Calculated properties

Within PBEsol+DMFT, TiSi (titanium monosilicide) (Cmcm) is found to have a highest long-lived on-site d-electron moment in the paramagnetic (PM) phase of 0.093 μ_B, an instantaneous d-shell moment (maximum over sites) of 1.641 μ_B and a m*/m_band of 1.146.
Within AM05, Rh2FeAl (P4/mmm) is found to have a total magnetic moment per atom of 1.05 Bohr magnetons per atom.
Within rMGGAC, Cs2ZrBrCl5 (Cm) (remark: doubtful) is found to have a hole effective mass (harmonic mean over directions) of 3.079 m_0.
Measurements on CuAlSe2 (chalcopyrite, I-42d) at ambient pressure find a band gap of 2.67 eV. Within DD-r2SCANH, CuAlSe2 (copper aluminum diselenide) (Pm) (at 0.5 gigapascals) is found to have a calculated band gap of 2.31 eV.
Sr3Ga2O6 (I4/mmm) was studied in GW (G0W0 from r2SCAN), where its calculated lowest direct bandgap equals 3.803 eV.
Cs2NaYCl6 (cesium sodium yttrium chloride) (Fm-3m) was studied in HSE06 hybrid DFT, where its calculated lowest direct bandgap equals 6.596 eV.
Na2MoO2Te2 (C2/c) was studied in HISS, where its calculated lowest direct bandgap equals 2.030 eV.
Within PET-OMat-S+D3(BJ) (machine-learned potential), AlBr2I (P-1) (remark: without LO-TO splitting) is found to have a highest Γ-point phonon frequency of 442 cm^-1.
In the lab, unstrained NbFeSb (F-43m) shows a thermal conductivity of 17 W/(m K) (polycrystal, 295 K) and a thermal conductivity of 14 W/(m K) (polycrystal, 295 K, laser flash). niobium iron antimonide half-Heusler ((001)-plane biaxial strain: -2%) was studied in r2SCAN meta-GGA, where its lowest q = 0 optical phonon frequency ν_opt (minus sign if imaginary) equals 198.3 cm^-1, its direction-averaged lattice contribution to the thermal conductivity at 300 K equals 33.74 W m⁻¹ K⁻¹, its κL perpendicular to c at 300 K equals 34.87 W m⁻¹ K⁻¹, its lattice thermal conductivity κL along c at 300 K equals 31.50 W m⁻¹ K⁻¹ and its average lattice thermal conductivity of the isotopically pure crystal at 300 K equals 34.12 W m⁻¹ K⁻¹.
Cu2InGaSe4 (I-4) was studied in PET-OMAD-S (machine-learned potential), where its bulk modulus B0 equals 63 GPa.
Within MACE-MPA-0 (machine-learned potential), Rh3Cu6In2Sn (C2/m) is found to have a cell volume per atom of 14.6 Å³/atom.
Within PET-MAD-S 1.6 (machine-learned potential), CdHg3SeTe3 (R3m) is found to have a cell volume per atom of 33.9 Å³/atom.
Within DFT (PBEsol), ScAuO2 (P63/mmc) ((0001)-plane biaxial strain: +0.5%) is found to have a cell volume per atom of 13.6 Å³/atom.
Ga3Al4Sb7 (R3m) was studied in r2SCAN meta-GGA, where its calculated band gap equals 0.80 eV.
Within r2SCAN meta-GGA, ScSnIO6 (P312) (under biaxial strain of +2.4% in the (0001) plane, other dimensions fixed) is found to have a mean nearest-neighbor separation of 2.005 Å, a shortest O–neighbor distance in the first coordination shell of 1.905 Å and a d_max from O to its first coordination shell of 2.145 Å.
Within HSE06 hybrid DFT, Al2Hf2O7 (C2/m) is found to have a mass per unit volume of 6.364 g/cm3, a mean nearest-neighbor separation of 1.802 Å, a unit-cell parameter a of 7.511 Å, a unit cell dimension b of 7.289 Å, a lattice parameter c of 5.238 Å and a conventional unit cell angle β of 107.9 deg.